Calculated properties

Crystal  Space group  Case  expt.  Functional  Result
Pd5Te  C2/m  -  -  r²SCAN  net magnetic moment 0.00 μB/atom
SrPd5Pt3TlSi8  P1  -  -  r²SCAN  volume 17.9 Å³/atom
PdInSb  P4/nmm  -  -  r²SCAN  volume 22.8 Å³/atom
Sn2(BF4)F3  Pnma  spin-restricted  Sn2(BF4)F3 (P21/c): volume = 16.80 Å³/atom (diffraction)  r2SCAN+rVV10  volume 15.2 Å³/atom
ScNiAl  Pnma  -  -  r2SCAN, from the Fermi surface  mean plasma frequency 3.51 eV
SrSnTe2  Pmn2_1  neutral v_Sr  -  r²SCAN  change of the net moment by a vacancy 0.00 μB
CsNb3O6  Cm  -  -  r2SCAN+rVV10  bulk modulus 65 GPa
Ba3Al12S20  Pm  (010) surface  -  r²SCAN  surface energy 0.59 J/m2